| crystal | symmetry | system | method | calculated E<sub>gap</sub> [eV] | experimental value |
|---|---|---|---|---|---|
| Cs<sub>2</sub>AgI | P4/mmm | - | RS-DDH | 1.6 | - |
| coesite (silicon(IV) oxide) | - | -0.5% biaxial strain parallel to (010) | B3LYP | 8.1 | unstrained SiO2 (amorphous, fused silica): band gap 9.0 eV (298 K) |
| BaSrCa<sub>2</sub>Pt | P4/mmm | - | hybrid DFT (HSE06) | 0.0 | - |
| Ba2ZnWO6 | Fm-3m | - | DFT-PBEsol | 3.0 | - |
| Mn<sub>4</sub>Fe<sub>2</sub>SiGe<sub>5</sub> | Immm | - | PBEsol+DMFT | 0.0 | - |
| In<sub>2</sub>TiF<sub>6</sub> | C2/m | shear strain of +1.5% between the [001] and [010] directions | hybrid DFT (HSE06) | 2.2 | - |
| Cs<sub>2</sub>Y<sub>2</sub>S<sub>3</sub>Te | P3m1 | -3% biaxial strain parallel to (0001) | LDA (VWN) | 0.5 | - |
| HfZrSe4 | C2/m | - | hybrid DFT (HSE06) | 1.0 | - |
| AgGa<sub>3</sub>As<sub>2</sub>S<sub>2</sub> | P-4m2 | - | v2-sregTM | 0.5 | - |
| K<sub>2</sub>PbSe<sub>2</sub>O<sub>8</sub> | R-3m | -2.4% biaxial strain parallel to (11-20) | hybrid DFT (HSE06) | 5.2 | - |
| marcasite-type ruthenium dinitride | - | uniaxial strain ε = +1.5% along [001] | HSE12s | 0.0 | - |
| Al<sub>3</sub>NAs<sub>2</sub> | I-4m2 | +4.5% biaxial strain in (001), no Poisson relaxation | evGW0@r²SCAN | 1.4 | - |
| rhombohedral lanthanum aluminum oxide | R-3c | -3% biaxial strain parallel to (0001) | SG4 | 3.5 | unstrained LaAlO3 (R-3c): band gap 5.6 eV (single crystal, optical measurement) |
| Ga<sub>4</sub>B<sub>2</sub>N<sub>4</sub>AsP | Cm | - | SCAN+rVV10 | 1.3 | - |
| beta-platinic oxide | - | - | DFT (r2SCAN) | 0.8 | PtO2 (P-3m1): band gap 1.3 eV (film, optical) |
| Pb<sub>3</sub>Zn<sub>2</sub>S<sub>5</sub> | C2/m | - | PBE0 | 1.6 | - |